Computed values

Rb$_{3}$AgO (space group Pm-3m)
functional: DFT-HSE06
mean atomic volume: 35.6 Å^3/atom

SrS3 (space group P-421m)
functional: r2SCAN+rVV10
mean atomic volume: 22.1 Å^3/atom

InGaO3 (space group R3c)
functional: DFT-r2SCAN
mean atomic volume: 11.0 Å^3/atom
experiment: InGaO3 (P63/mmc): volume = 11.42 Å³/atom (diffraction)

Cs$_{4}$Mo$_{3}$Re$_{2}$O$_{18}$ (space group C2/c)
functional: DFT-r2SCAN
mean atomic volume: 20.8 Å^3/atom

Pd$_{3}$ZnIn$_{2}$ (space group P-3m1)
functional: DFT-r2SCAN
mean atomic volume: 16.4 Å^3/atom

KNbO3 (space group R-3)
functional: DFT-r2SCAN
mean atomic volume: 15.2 Å^3/atom
experiment: KNbO3 (P4mm): volume = 12.98 Å³/atom (diffraction)

Li9Zn2P2F7 (space group P4/nmm)
functional: DFT-r2SCAN
mean atomic volume: 10.5 Å^3/atom

Sr$_{3}$PbSe (space group P4/mmm)
functional: r2SCAN+rVV10
mean atomic volume: 36.9 Å^3/atom

Ca$_{3}$Ga$_{2}$Si$_{3}$O$_{12}$ (space group Ia-3d)
functional: DFT-r2SCAN
mean atomic volume: 10.8 Å^3/atom
experiment: volume = 10.85 Å³/atom (diffraction)

Heusler Co$_{2}$MnGa (space group Fm-3m)
functional: DFT-r2SCAN
mean atomic volume: 11.4 Å^3/atom

Y$_{3}$TiBi$_{5}$ (space group P6$_{3}$/mcm)
functional: r2SCAN+rVV10
mean atomic volume: 27.0 Å^3/atom

CaMgAg (space group Pnma)
functional: DFT-r2SCAN
mean atomic volume: 24.8 Å^3/atom

Co$_{2}$CuGa$_{2}$Ge (space group Cmmm)
functional: DFT-r2SCAN
mean atomic volume: 14.2 Å^3/atom

TlAs (space group R-3m)
functional: DFT-r2SCAN
mean atomic volume: 26.8 Å^3/atom

Sr$_{2}$SiS$_{4}$ (space group P2$_{1}$)
functional: r2SCAN+rVV10
mean atomic volume: 24.1 Å^3/atom

CaCuIn$_{2}$ (space group Cmcm)
functional: DFT-r2SCAN
mean atomic volume: 22.1 Å^3/atom
experiment: volume = 22.09 Å³/atom (diffraction)